Q: What does DFT (r2SCAN) give for YRhZn in No. 62?
A: The average volume per atom is 19 Å³ per atom.

Q: What does r2SCAN+rVV10 give for Hg2Te in No. 63?
A: The average volume per atom is 30 Å³ per atom.

Task: estimate the r2SCAN+rVV10 result for Mg10MnBi6Te2 in P3m1.
Answer: average volume per atom 30 Å³ per atom

Task: estimate the DFT (r2SCAN) result for Ni6Pd8In in No. 69.
Answer: average volume per atom 14 Å³ per atom

Task: estimate the r2SCAN+U result for layered Li2MnO3.
Answer: average volume per atom 8 Å³ per atom
Measurements on it find a volume of 8.24 Å³/atom (diffraction).

Q: What does r2SCAN+rVV10 give for platinum carbide in the zinc-blende structure?
A: The average volume per atom is 13 Å³ per atom.

Q: What does r2SCAN+rVV10 give for Mg3O2S in No. 12?
A: The average volume per atom is 14 Å³ per atom.

Task: estimate the r2SCAN+rVV10 result for ScAlSe3 in Cmc21 (no spin).
Answer: average volume per atom 25 Å³ per atom

Q: What does DFT (r2SCAN) give for Ti2VCoZnSi in No. 59?
A: The average volume per atom is 14 Å³ per atom.

Task: estimate the r2SCAN+U result for CaFeRuO4 in No. 11.
Answer: average volume per atom 11 Å³ per atom

Q: What does DFT (r2SCAN) give for Mg2CoNi3 in No. 166?
A: The average volume per atom is 13 Å³ per atom.

Task: estimate the r2SCAN+U result for Ni2CoMoO6 in No. 13.
Answer: average volume per atom 11 Å³ per atom